Compound, Space group, Case, Method, Remark, Result, measured
ZrFeSb, F4̄3m, -, r2SCAN, -, net magnetic moment 0.3 μB per atom, -
TlCu4Se3, P4/mmm, -, r2SCAN, -, phonon-limited resistivity at 300 K along the best direction in r2SCAN 49.44 μΩ cm, -
TlBiF4, P21/m, -, PBE0, -, net magnetic moment 0.0 μB per atom, -
LiRa₃Ti₅Ta₃O₂₁(110) surface, Cmc2₁, -, r2SCAN, -, surface energy 1.2 J/m², -
Fe₂TiGa(110) surface, Fm3̄m, -, r2SCAN, -, surface energy 1.8 J/m², -
Pr2Ni2Cd, P4/mbm, -, anisotropic Eliashberg theory in r2SCAN, -, superconducting temperature by anisotropic Eliashberg theory in r2SCAN 0.6 K, -
AlZr₄N₃, P6₃/mmc, -, r2SCAN, -, plasma energy in r2SCAN 2.58 eV; resistivity at 300 K of a square wire 8 nm wide in r2SCAN 79.3 μΩ cm; phonon-limited resistivity at 77 K by Ziman's formula 5.60 μΩ cm; Drude lifetime of the electrons at 300 K in r2SCAN 11.5 fs; rise of the phonon-limited resistivity with temperature at 300 K in r2SCAN 0.438 % per K; ratio of the highest to the lowest resistivity by direction in r2SCAN 1.15, -
Sc3Se4, R3m, -, "r2SCAN, for the best-conducting or the mean polarisation", above a zero of ε1 at 0.92 eV that is too damped to count, energy of the lowest plasmon for the best-conducting or the mean polarisation 18.42 eV, -
LiNi₄O₈, C2/m, -, r2SCAN+U, the magnetic order is undecided, net magnetic moment 0.1 μB per atom, -
IrCuAl₂, Fm3̄m, -, r2SCAN, -, shear modulus 58 GPa; Young's modulus 159 GPa, -
Cu₂CdSiSe₄, Pmn2₁, -, Boltzmann equation in r2SCAN+rVV10, -, "share of the lattice thermal conductivity that is tunnelling between modes at 300 K by the Boltzmann equation in r2SCAN 4.31 %; ratio of the best direction's lattice thermal conductivity to the worst's at 300 K by the Boltzmann equation in r2SCAN 1.46; lattice thermal conductivity in its worst direction at 300 K by the Boltzmann equation in r2SCAN 2.14 W/(m K); mean width of the phonons, as a share of their frequency, at 300 K by the Boltzmann equation in r2SCAN 3.15 %; mean lattice thermal conductivity at 300 K by the Boltzmann equation in r2SCAN 2.77 W/(m K)", -
4H-SnS2, P63mc, -, Boltzmann equation in r2SCAN+rVV10, -, "share of the lattice thermal conductivity that is tunnelling between modes at 300 K by the Boltzmann equation in r2SCAN 0.87 %; ratio of the best direction's lattice thermal conductivity to the worst's at 300 K by the Boltzmann equation in r2SCAN 8.61; lattice thermal conductivity in its worst direction at 300 K by the Boltzmann equation in r2SCAN 1.85 W/(m K); mean width of the phonons, as a share of their frequency, at 300 K by the Boltzmann equation in r2SCAN 1.85 %; mean lattice thermal conductivity at 300 K by the Boltzmann equation in r2SCAN 11.22 W/(m K); mean lattice thermal conductivity in r2SCAN with dispersion forces at 300 K in grains of 20 nm 3.49 W/(m K)", "SnS2 (P-3m1): thermal conductivity 3.45 W/(m K) (nanostructure, 16 nm, in the basal plane, 295 K, microfabricated thermoelectric measurement platform)"
TiGaAl₂(110) surface, I4/mmm, -, r2SCAN, -, surface energy 1.8 J/m², -
beta-HfMo₂O₈, -, -, r2SCAN+rVV10, -, density 5.91 g/cm³; energy above competing phases -4 meV/atom; cohesive energy 6.35 eV/atom, -
Nb₃C₂(010) surface, Fddd, -, r2SCAN, -, surface energy 2.2 J/m², -
Pd₅Ge(023) surface, C2/m, -, r2SCAN+rVV10, -, work function 5.1 eV, -
Mg5Pd2In4, P21/c, -, r2SCAN, -, net magnetic moment 0.0 μB per atom, -
BiTeO₄, Cc, -, PBEsol, -, computed least direct gap 2.49 eV, -
InAl₂F₉, P321, -, a fit to the RPA's screening (on r2SCAN's bands), -, inverse range of the screening 1.47 Å⁻¹, -
Sc₅TeSe₅, C2/m, -, "the Boltzmann equation for a metal (on r2SCAN's electron-phonon coupling, with PBEsol's spin-orbit correction)", -, "mean free path of electrons at 300 K in r2SCAN, with any correction for spin-orbit coupling 4.4 nm; phonon-limited resistivity at 300 K 48.13 μΩ cm; resistivity at 300 K of a square wire 8 nm wide in r2SCAN, with any correction for spin-orbit coupling 51.1 μΩ cm; Drude lifetime of the electrons at 300 K in r2SCAN, with any correction for spin-orbit coupling 8.4 fs; ratio of the highest to the lowest resistivity by direction in r2SCAN, with any correction for spin-orbit coupling 1.60; phonon-limited resistivity at 300 K along the best direction in r2SCAN, with any correction for spin-orbit coupling 39.43 μΩ cm", -
SiTe2, C2/c, -, r2SCAN+rVV10, -, bulk modulus 21 GPa, -
SrCoRuO5, C2/c, (100) surface, r2SCAN, -, surface energy 0.8 J/m², -
Mn₄RuGa₅, P4/mmm, -, r2SCAN, -, largest atomic moment 3.53 μB; magnetisation 0.00 T; size of the spin polarisation at Fermi level 0.00 %; lead of parallel spins over the best other order -97 meV per magnetic atom, -
Mg₂Sn₃O₈, P6₃mc, -, r2SCAN+U, -, net magnetic moment 0.0 μB per atom, -